Compound	Space group	Case	Functional	Result	experiment
Ca₂ZrSiO₆	P4/mmm, tetragonal	(2+2) SL	r2SCAN	cell volume per atom 11.7 Å³/atom	-
MoFeIr2	P4/mmm	-	MACE-MPA-0 (machine-learned potential)	cell volume per atom 13.9 Å³/atom	-
NbNi	P4/mmm, tetragonal	-	PBEsol+DMFT	calculated band-gap energy 0.00 eV	-
Ta3Te	Pm-3n	-	PET-MAD-S 1.6 (machine-learned potential)	incompressibility 178 GPa	-
TaAs	Pnma, orthorhombic	-	MS-PBEl	formation enthalpy -0.51 eV per atom	-
HfVTe₄	P3̄m1, trigonal	(2+2) SL	LDA+SOC	calculated band-gap energy 0.00 eV	-
MgHgCd₂Se₄	I4̄, tetragonal	(1+1) SL	r2SCAN	cell volume per atom 28.4 Å³/atom	-
FePdNi4	P-3m1	2 + 2 superlattice	MACE-MPA-0 (machine-learned potential)	cell volume per atom 12.0 Å³/atom	-
TaNbCo₃Ru	P2/m, monoclinic	(1+1) SL	PBEsol	formation enthalpy -0.19 eV per atom	-
Ca₂Pd₂Al₂SiGe	Pm, monoclinic	(2+2) SL	PBEsol	formation enthalpy -0.62 eV per atom	-
MgO	-	-	r2SCAN-L	cell volume per atom 9.2 Å³/atom	volume 9.31 Å³/atom (296 K, diffraction)
Nb2Pd3Pt3	Pmmn	2 + 2 superlattice	PBEsol	cell volume per atom 15.2 Å³/atom	-